Simulation summary

Compound  Symmetry  System  experiment  Theory  Volume [Å3/atom]
W$_2$Ga$_3$  #83  -  -  GGA-PBEsol  15.0
RhCuAl$_4$  #65  at 10 GPa  -  vdW-DF-C09  15.4
Yb$_2$RbTlS$_2$Se$_2$  #160  -  -  PET-OMat-S (machine-learned potential)  27.8
Pb4SnSe5  I4/mmm  -1.5% biaxial strain in the (001) plane  -  PET-OMat-S (machine-learned potential)  28.8
BaPbOS  #160  -1% uniaxial strain along [0001]  -  RPBE  25.9
Al$_3$Bi$_3$N$_8$  #174  at 15 GPa  -  PET-OMAD-S (machine-learned potential)  13.0
SnHf$_3$O$_8$  #156  +0.8% biaxial strain in the (0001) plane  -  DFT-LDA  29.2
YScIn$_2$Al$_2$N$_6$  #156  +1% uniaxial strain along [0001]  -  GGA-PBEsol  11.3
Sc$_5$InAlN$_7$  #8  -0.8% biaxial strain in the (001) plane  -  r2SCAN meta-GGA  11.1
CoSe (cobalt monoselenide)  #194  at 3 GPa  CoSe (P63/mmc) at ambient pressure: volume 15.12 Å³/atom (diffraction)  GGA-PBE  14.4
Co$_6$HfZr$_2$Si$_6$  #12  +1.6% biaxial strain in the (001) plane  -  GGA-PBEsol  13.4
ZrSSe  #12  -  -  PBE+D3(BJ)  23.2
simple cubic elemental bismuth  -  -  Bi (R-3m): volume 35.38 Å³/atom (diffraction)  GGA-PBE  35.1
YRu3AlSi  P63/mmc  -  -  MACE-MPA-0 (machine-learned potential)  16.5
RuSe$_2$ (ruthenium diselenide)  #58  -  RuSe2 (Pa-3): volume 17.41 Å³/atom (diffraction)  GGA-PBEsol  18.0
Cr2W3N5  P-6m2  -  -  GGA-PBE  9.6
chalcopyrite magnesium silicon nitride  -  -  -  PET-OMAD-S+D3(BJ) (machine-learned potential)  10.4
Pt2Se3Te  P3m1  -  -  DFT-LDA  21.1
GaYO$_3$  #156  -  -  MACE-MPA-0+D3(BJ) (machine-learned potential)  12.6
Ga$_2$PAs  #8  -  -  GGA-PBEsol  21.3
ScFeGe  P-62m  no spin  -  GGA-PBE  15.3
B20 nickel monosilicide  -  -1.2% biaxial strain in the (001) plane  unstrained NiSi (Pnma): volume 12.10 Å³/atom (diffraction)  CHGNet 0.3.0 (machine-learned potential)  11.5
Ni$_6$TlAlN$_2$  #123  +0.75% biaxial strain in the (001) plane  -  r2SCAN meta-GGA  11.1
wurtzite gallium(III) antimonide  #186  -  -  GGA-PBE  29.9